Computed values

compound  symmetry  case  experiment  theory  remark  top zone-centre optical mode [cm-1]
CrVO4-type InPO4  Cmcm  -  -  PET-OMAD-S (machine-learned potential)  without LO-TO splitting  1128
Ta3Pt4Cu  No. 47  on the lattice of Ta3Ru4Cu  -  PET-MAD-S 1.6 (machine-learned potential)  without LO-TO splitting  220
Co2VSi2  I4/mmm  -  -  DFT (PBEsol)  without LO-TO splitting  590
WS2  No. 166  -  WS2 (P63/mmc): highest zone-centre phonon 438.3 cm⁻¹ (powder, 300 K, infrared reflectance)  optB88-vdW  without LO-TO splitting  369